Computed values

Calculations on AgTlBi2O7 [I-4m2] (at 2.5 GPa) with PBEsol yield a volume of 14 Å³ per atom.
With MACE-MPA-0 (machine-learned potential), we obtain for Mn5CdSe [P4/mmm] a volume of 16 Å³ per atom.
With PBE, we obtain for GdPtHgMg [F-43m] (at 4.5 GPa) a volume of 20 Å³ per atom.
With PET-MAD-S 1.6 (machine-learned potential), we obtain for rock-salt AgCl [Fm-3m] (+3% uniaxial strain along [001]) a volume of 22 Å³ per atom. Measurements on unstrained AgCl (Fm-3m) find a volume of 21.33 Å³/atom (diffraction).
With PET-OMat-S (machine-learned potential), we obtain for Zr3Ti4N7 [Immm] a volume of 11 Å³ per atom.
Calculations on LaLuO3 [P3m1] (at 16 GPa) with PET-OMat-S (machine-learned potential) yield a volume of 13 Å³ per atom.
With LDA, we obtain for GaB5N4P2 [P3m1] a volume of 10 Å³ per atom.
Calculations on Zr3STe5 [P3m1] (-3% biaxial strain in the (0001) plane) with r²SCAN+D3(BJ) yield a volume of 28 Å³ per atom.
With PET-OMat-S (machine-learned potential), we obtain for α-quartz GeO2 a volume of 14 Å³ per atom. In the lab, GeO2 (P3121) shows a volume of 13.53 Å³/atom (diffraction).
With AM05, we obtain for c-BN a volume of 6 Å³ per atom. In the lab, it shows a volume of 5.91 Å³/atom (diffraction).
Calculations on beta-Sn with GFN1-xTB (tight binding) yield a volume of 22 Å³ per atom. Experimentally, it has a volume of 27.06 Å³/atom (298 K, diffraction).
Calculations on ZrTi3Si4 [Pm] with PBEsol yield a volume of 15 Å³ per atom.